DFT results

HAsTe<sub>3</sub> in R-3 / DFT-LDA / volume 23 Å³/atom
quartz (SiO<sub>2</sub>) in P3<sub>2</sub>21, +1.2% biaxial strain in the (0001) plane / DFT-LDA / calculated band gap 5.4 eV; vs observed: unstrained SiO2 (quartz, P3121): band gap = 9.0 eV (approximate)
tetragonal CsAuI3 in I4/mmm / PBE0@PBE / calculated band gap 1.7 eV; vs observed: band gap = 1.31 eV (mixed-valence double perovskite, direct)
ordered Si<sub>0.5</sub>Ge<sub>0.5</sub> in Cm, +3% biaxial strain in the (001) plane, other dimensions held / GFN1-xTB (tight binding) / energy relative to the unstrained cell 21.51 meV/atom / mean in-plane stress, positive in tension 4.491 GPa
SrIn<sub>2</sub>SbP in P6<sub>3</sub>mc, on the lattice of CaIn2SbP / DFT (PBE) / bulk modulus 52 GPa
ordered Si<sub>1.5</sub>Sn<sub>0.25</sub>Ge<sub>0.25</sub>C in P1 / DFT (PBEsol) (remark: doubtful: it relaxed to a cell whose proportions differ from the given one's by over 8%) / formation energy 0.2 eV/atom
TaNb<sub>2</sub>BiO<sub>10</sub> in P-4 / DFT (PBE) / mean electron effective mass 0.46 m_e
Zn3PbSn2P6 in P-4m2 / DFT (PBE) / shear modulus (Hill average) 36.87 GPa / Young's modulus (Hill average) 92.44 GPa / elastic constant C11 121.0 GPa / elastic constant C12 22.41 GPa / elastic constant C13 45.86 GPa / elastic constant C33 93.11 GPa
ScInS<sub>2</sub>Se in P2/m / PET-OMat-S (machine-learned potential) / volume 24 Å³/atom
ordered Ge<sub>0.1</sub>Si<sub>0.9</sub> in I-4, -2.4% biaxial strain in the (001) plane / HSEsol / calculated smallest direct gap 1.406 eV
Ta<sub>3</sub>VS<sub>10</sub> in Pmm2 / PET-MAD-S 1.6 (machine-learned potential) / lowest optical phonon at the zone centre (negative if imaginary) -248.8 cm⁻¹
elpasolite Cs2LiLaCl6 in Fm-3m / DFT (PBEsol) / lowest optical phonon at the zone centre (negative if imaginary) 15.43 cm⁻¹ / mean electronic relative permittivity 3.025 / long-wavelength refractive index (mean over directions) 1.739 / birefringence (extraordinary less ordinary index) 0.000
CdGa<sub>2</sub>Se<sub>4</sub> in C2 / DFT (PBEsol) / lattice constant a 8.103 Å / lattice constant b 10.77 Å / lattice constant c 5.731 Å / density 5.327 g/cm³ / mean distance to the nearest neighbour 2.453 Å; vs observed: CdGa2Se4 (defect chalcopyrite, I-4): density = 5.32 g/cm³
MoPt<sub>2</sub> in Immm / DFT (PBEsol) / lattice constant a 2.745 Å / lattice constant b 3.932 Å / lattice constant c 8.262 Å / density 18.11 g/cm³ / mean distance to the nearest neighbour 2.715 Å / shortest distance from Mo to its first shell of neighbours 2.745 Å; vs observed: a = 2.748, b = 3.915, c = 8.238 Å (diffraction, on the paper's own axes)
ScInAl2N4 in P3m1 / DFT (PBE) / lattice constant a 3.332 Å / lattice constant c 10.76 Å / density 4.328 g/cm³ / mean distance to the nearest neighbour 1.961 Å / shortest distance from In to its first shell of neighbours 2.104 Å / longest distance from In to its first shell of neighbours 2.224 Å
spinel ZnCr<sub>2</sub>S<sub>4</sub>, spins alternating (001) planes / DFT (PBE) / largest spin moment on one atom 2.768 μB / energy relative to the ferromagnetic start 12.13 meV per Cr atom